Computed values

BaLaAl₂O₆ (space group Fm3̄m), Sc at the La position (ScLa), 1 of 4 replaced
functional: r²SCAN
DOS within ~0.4 eV of EF: 0.619 states/eV per atom

Cu₁₀In₅B₅As₂S₁₈ (space group P1), pair in the close arrangement
functional: LDA
remark: doubtful: it includes the strain energy of another functional's geometry
energy change ΔE on forming the pair from isolated defects: -0.228 eV

LiTlSe₂ (space group I4̄2d)
functional: r²SCAN
theoretical minimum direct energy gap: 1.191 eV

Cs2CuAuCl6 (space group I4/mmm), Se substituting for Cl (next to 1 Au), 1 in 18
functional: HSE06
theoretical largest Eg near the Fermi energy: 1.978 eV
M_tot per cell: 1 μ_B
highest spin magnetic moment among all atomic sites: 0.576 μ_B

Pt2S3Se (space group Pm)
functional: rev-vdW-DF2
DOS within ~0.4 eV of EF: 0.194 states/eV per atom

Mg4Pd5Au (space group P4/mmm), (110) surface, 6.8 Å film
functional: HSE03
WF: 4.27 eV

InSbO3 (space group R-3)
functional: MS0
remark: doubtful: it includes the strain energy of another functional's geometry
ΔEf: -1.52 eV atom⁻¹

SrO(101̄1) (space group P6₃/mmc), t_film = 11.9 Å
functional: r²SCAN
E_vac − E_VBM: 4.58 eV

CaZnSn (space group P6₃mc)
functional: PBEsol
DOS within ~0.2 eV of EF: 0.121 states/eV per atom

Ru₅RhPt₂(112̄0) (space group P3m1), t_film = 6.8 Å
functional: HSE06
DOS within ~0.2 eV of EF: 0.807 states/eV per atom

Sc₃InAl₂N₆ (space group P3̄m1)
functional: r²SCAN
cell length a: 3.117 Å
cell parameter along the c axis: 15.12 Å

RbMnCl₂Br (space group I4/mcm), neutral Rb vacancy (VRb), 40-atom cell, chemical potentials of the pure elements
functional: LDA
remark: doubtful: it includes the strain energy of another functional's geometry
formation energy E_f: 4.68 eV

Ta2MoN3 (space group P-6m2), neutral Mo-on-Ta antisite, 24-atom cell, from the pure elements
functional: LDA
remark: doubtful: it includes the strain energy of another functional's geometry
formation energy E_f: 1.49 eV

P-Ti₃AlC
functional: PBEsol
B0: 164 GPa
observed: bulk modulus = 140.4 GPa (powder)

Ti₃Co₅Al₂(110) (space group P4/mmm), t_film = 8.2 Å
functional: r²SCAN
remark: doubtful
WF: 4.44 eV

CuSbS (space group Pnma), Bi at the Sb position (BiSb), 1 of 8 replaced
functional: r²SCAN+D3(BJ)
theoretical E_LUMO − E_HOMO: 0.000 eV